Calculated properties

PET-OMat-S (machine-learned potential) predicts that Al2Mo (#123) has a volume of 19.1 Å³/atom.
r2SCAN predicts that Zr3Ti2Si3 (#193) has a volume of 17.5 Å³/atom.
PBEsol predicts that FeMoSi2 (#4) has a volume of 12.6 Å³/atom.
PBEsol predicts that antiperovskite Sc3InC (Pm-3m) has a volume of 18.3 Å³/atom.
PBEsol gives KNi2Se2 (#139) (+2% biaxial strain parallel to (001)) a volume of 19.4 Å³/atom. In the lab, unstrained KNi2Se2 (I4/mmm) shows a volume of 20.49 Å³/atom (diffraction).
PBEsol gives MgCd4O5 (#8) (+1% uniaxial strain parallel to [010]) a volume of 15.2 Å³/atom.
PBEsol predicts that NbWO5 (#107) has a volume of 18.3 Å³/atom.
PET-OMat-S (machine-learned potential) gives Tl2ClBr (#166) a volume of 36.7 Å³/atom.